First-principles data

At the BEEF-vdW level, ScGa2 in P6/mmm shows a DOS near EF (about ±0.2 eV) of 0.430 states/eV per atom and an average Fermi velocity of 5.455 10⁵ m/s.
According to PET-OMat-S (machine-learned potential), CaS4Sr3 in P4/mmm, #123 has a Hill-averaged shear modulus GH of 33.39 GPa, an E_VRH of 81.95 GPa, a single-crystal elastic constant C11 of 92.08 GPa, a single-crystal elastic constant C12 of 37.34 GPa, a single-crystal elastic constant C13 of 20.25 GPa and a single-crystal elastic constant C33 of 110.5 GPa.
At the HSE12 level, CrB-type SiY shows a theoretical band gap of 0.00 eV. Experimentally, SiY (Cmcm) has a band gap of 0 eV (metallic, no gap).
At the SCAN0 level, K3MoNaO8W in P3m1, #156 (-0.5% uniaxial strain along [11-20]) shows a theoretical direct gap Eg,dir of 7.390 eV.
According to DFT-r2SCAN, Ag2AlLaMg in I-4m2, #119 has a lowest zone-center optical phonon frequency (negative if imaginary) of 78.03 cm-1.
According to rev-vdW-DF2, F2Hg in Fm-3m, #225 has an E_f of -1.47 eV per atom. In the lab, it shows a formation enthalpy of -422.6 kJ/mol (cubic, 298 K).
According to SevenNet-0+D3(BJ) (machine-learned potential), GaInLi2Se4 in I-4, #82 has an atomic volume of 24.2 Å^3/atom.
At the SevenNet-0 (machine-learned potential) level, InPd3 in Pm-3m, #221 (+0.8% uniaxial strain along [110]) shows an atomic volume of 16.6 Å^3/atom.
At the DFT-r2SCAN level, FrI4Rb3 in Cmmm, #65 (on the lattice of FrK3I4) shows a nearest-neighbor distance averaged over all atoms of 3.612 Å and a mean distance d_avg of the 6 nearest atoms from the Rb site of 3.631 Å.
According to DFT-r2SCAN, Al3AuSr in I4mm, #107 has a 300 K lattice-scattering resistivity in the basal plane of 12.38 μΩ-cm, a c-axis resistivity due to electron-phonon scattering at room temperature of 13.56 μΩ-cm, an e-ph coupling constant of 0.335 and a mean free path of electrons at room temperature of 11.48 nm.
At the DFT-PBEsol level, B4GaP4Sb in I-4, #82 shows an atomic volume of 14.1 Å^3/atom.
At the HSE06+BSE level, CdKLiS2 in I-4m2, #119 shows a refractive index at 589 nm including excitonic effects of 2.414.
According to vdW-DF-cx, Al4As3GaP2 in Imm2, #44 has a reciprocal of the direction-averaged inverse hole effective mass of 0.272 m_0.
According to DFT-r2SCAN, AcScTeO6 in P312 (-1% uniaxial strain along [0001]) has an energy difference ΔE with respect to the unstrained lattice of 0.523 meV per atom and a uniaxial stress σ (positive in tension) of -1.124 GPa.
At the DFT-PBEsol level, MgTe in F-43m (+0.8% biaxial strain in the (001) plane) shows an energy difference ΔE with respect to the unstrained lattice of 0.437 meV per atom and an average in-plane stress (tensile positive) of 0.260 GPa.
At the DFT (LDA) level, GaLi2 in Cmcm, #63 (+2% uniaxial strain along [010], other dimensions held) shows a DOS near EF (about ±0.2 eV) of 0.235 states/eV per atom, an energy difference ΔE with respect to the unstrained lattice of 0.976 meV per atom and a uniaxial stress σ (positive in tension) of 1.144 GPa.
At the DFT-HSE06 level, Mg2Se5TeZn4 in P3, #143 shows an E_f of -0.99 eV per atom.
At the DFT-HSE06 level, C2GePb2Sn3 in R3m, #160 (remark: doubtful: the cell and its end members may not have kept one structure) shows an energy of mixing ΔE_mix (reference states: Sn3Ge3Pb2 and Sn3C3Pb2, both in space group R3m) of 139.1 meV per atom.
According to DFT-r2SCAN, BeHg2Se5Zn2 in I-4m2, #119 has an atomic volume of 24.0 Å^3/atom.
At the mBEEF level, BHfRh3 in Pm-3m, #221 shows an atomic volume of 13.5 Å^3/atom.
At the r2SCAN+D3(BJ) level, Br3ClPt in Cc, #9 shows a lowest zone-center optical phonon frequency (negative if imaginary) of 36.14 cm-1.
According to SevenNet-0 (machine-learned potential), AgGe3Sr in I4mm, #107 has an E_f of -0.30 eV per atom.
At the HSEsol level, hexagonal TeZn in P63mc, #186 (+0.75% biaxial strain in the (10-10) plane) shows a theoretical direct gap Eg,dir of 2.030 eV. Measurements on TeZn (P63mc) find a band gap of 2.3 eV (nanostructure, micro-photoluminescence of single nanowires at room temperature).
At the DFT-HSE06 level, Mn2CoNi9 in P-3m1 shows a theoretical band gap of 0.00 eV.
At the HISS+SOC level, P2Sc3Se in Immm, #71 shows a theoretical band gap of 0.00 eV.
According to MS2, Fe2MnSi in Fm-3m, #225 has a DOS near EF (about ±0.2 eV) of 0.817 states/eV per atom, an average Fermi velocity of 1.615 10⁵ m/s, a spin polarization ratio near the Fermi energy of 99.94 % and a max. atomic spin moment ms of 2.334 μB.
According to DFT-PBEsol, AsPd2SiSr in I4mm, #107 has an E_f of -0.83 eV per atom.
According to HSEsol, Ni2Ta in Fd-3m, #227 has an atomic volume of 12.3 Å^3/atom. As measured, Ni2Ta (I4/mmm) has a volume of 13.23 Å³/atom (diffraction).
According to DFT-PBEsol, Ir2O8TaV in Immm, #71 has a lowest zone-center optical phonon frequency (negative if imaginary) of 43.97 cm-1.
At the r2SCAN+D3(BJ) level, GeLiNO in Pmmn, #59 shows an E_f of -1.20 eV per atom.
At the DFT-r2SCAN level, Pt2YZn in P4/mmm, #123 shows a theoretical band gap of 0.00 eV.
At the DFT-r2SCAN level, pyrochlore Hf2La2O7 in Fd-3m, #227 shows a lowest zone-center optical phonon frequency (negative if imaginary) of 51.41 cm-1, an average ε∞ of 4.303, a n∞ (orientational average) of 2.074 and a birefringence n∥ − n⊥ relative to the optic axis of 0.000.